DFT results

At the r²SCAN+rVV10 level, BiInTe [#164] shows a formation energy from the elements of -0.27 eV/atom.
At the r²SCAN level, Cu₁₁Sb₃ [#38] shows an average volume per atom of 14.0 Å³ per atom. As measured, it has a volume of 13.92 Å³/atom (diffraction).
At the r²SCAN+U level, In₁₁W₁₂BO₄₈ [#35] (remark: the magnetic order is undecided) shows a net spin moment of 0.08 Bohr magnetons per atom.
At the r²SCAN, against HSE06's band edges level, the point defect Clᵢ in ordered Zr₀.₇₅Ti₀.₂₅O₂ [#121] shows a donor level below the CBM of 2.66 eV, an acceptor level position above E_v of 2.47 eV and a deepest defect level measured from the nearest band edge of 2.47 eV.
According to GGA-PBEsol, Lu₇Nb₈CrC₁₆ [#2] has a formation energy from the elements of -0.52 eV/atom.
At the r²SCAN+rVV10 level, a (100)-oriented surface of Y₁₂Sn₅S₂₈ [#1] shows a specific surface energy of 0.69 J/m2.
According to HSE, Cd₃Te₂S [#9] has a computed minimum vertical gap between the valence and conduction bands of 1.55 eV and a computed E_g (with SOC) of 1.34 eV.
According to r²SCAN+rVV10, cotunnite-type PbBr₂ has an average volume per atom of 30.3 Å³ per atom. As measured, it has a volume of 30.34 Å³/atom (diffraction).
According to r²SCAN+rVV10, a (101̄3)-oriented surface of FeZrCl₆ [#163] has a specific surface energy of 0.27 J/m2.
At the r²SCAN+rVV10 level, Cu₂CdSnTe₂S₂ [#42] shows a calculated density of 5.61 g/cm3, a formation energy with respect to competing phases of 58 meV atom⁻¹ and a cohesive energy per atom of 3.37 eV/atom.
At the G0W0@r²SCAN, with the vacuum from r²SCAN level, the (010) surface of MgGa2GeN4 [Pmn21] shows a G0W0 ionization potential of 7.25 eV and an EA (G0W0) of 3.26 eV.
At the r²SCAN level, La3Rh4P4 [Immm] shows a calculated density of 7.72 g/cm3, a formation energy with respect to competing phases of 16 meV atom⁻¹, a cohesive energy per atom of 5.62 eV/atom and a DOS at the Fermi level of 0.38 per eV per atom.